Calculations on Bi2Sn3Sb6 [R3m] with GGA-PBEsol yield a formation energy from the elements of -0.01 eV/atom.

With r²SCAN, we obtain for Cu₂Ag [#12] a formation energy from the elements of 0.08 eV/atom.

With r²SCAN, we obtain for SrAuO₂ [#166] a formation energy from the elements of -1.52 eV/atom.

With TM, we obtain for HfZr₂VTe₈ [#10] (remark: doubtful: it includes the strain energy of another functional's geometry) a formation energy from the elements of -0.76 eV/atom.

Calculations on TaNb3Pt4Si4 [Pm] with GGA-PBEsol yield a formation energy from the elements of -0.83 eV/atom.

With HSE, we obtain for Ga3AlN3Sb [Pm] (remark: doubtful: it includes the strain energy of another functional's geometry) a formation energy from the elements of -0.34 eV/atom.

Calculations on Zr₂Ir₂Cu [#15] with HSE (remark: doubtful: it relaxed to a cell whose proportions differ from the given one's by over 8%) yield a formation energy from the elements of -0.68 eV/atom.

With mBEEF, we obtain for CsCl-type NiHf a formation energy from the elements of -0.44 eV/atom. As measured, NiHf (Cmcm) has a formation enthalpy of -96.7 kJ/mol (by direct synthesis calorimetry).

Calculations on NbB₃ [#166] with GGA-PBEsol yield a formation energy from the elements of -0.53 eV/atom.

With GGA-PBEsol, we obtain for Cd₃SnS₃Te [#38] a formation energy from the elements of -0.40 eV/atom.

With PBEsol+D3(BJ)+SOC, we obtain for MgHg3STe3 [R3m] (remark: doubtful: it includes the strain energy of another functional's geometry) a formation energy from the elements of -0.23 eV/atom.

Calculations on Sb₂InSn [#123] with PBEsol+D3(BJ)-ATM+SOC yield a formation energy from the elements of -0.04 eV/atom.